Calculated properties

According to GW (G0W0 from PBE), rock-salt MgS [Fm-3m] (+2.25% biaxial strain in the (111) plane, other dimensions held) has a theoretical smallest direct gap of 4.750 eV.
As measured, NiF2 (P42/mnm) has a band gap of 9.0 eV. At the PBE+U level, rutile NiF2 [P42/mnm] shows a theoretical smallest direct gap of 5.454 eV.
Experiment gives BP (F-43m) a smallest direct gap of 4.25 eV (film, photo- and electroreflectance). According to HSE06@PBE, zinc-blende boron monophosphide has a theoretical smallest direct gap of 4.356 eV.
At the vdW-DF-cx level, CaH12O6Br2 [P321] (+1% uniaxial strain along [0001]) shows a theoretical smallest direct gap of 4.409 eV.
At the GGA-PBE level, ordered Sn0.25Si0.25Ge0.5 [Cm] (+2% strain applied along the [100] axis) (remark: doubtful: the gap is so narrow that the bands may be crossed or inverted) shows a theoretical smallest direct gap of 0.036 eV.
According to HSE, an isolated sheet of indium(II) selenide has a theoretical smallest direct gap of 2.644 eV.
Experimentally, unstrained InGaZnO4 (R-3m) has a band gap of 3.5 eV (single crystal). At the PBE0 level, indium gallium zinc oxide [R3m] (-1.5% strain applied along the [0001] axis) shows a theoretical smallest direct gap of 3.907 eV.
At the B3LYP level, HfSiO4 [F-43m] shows a theoretical smallest direct gap of 6.616 eV.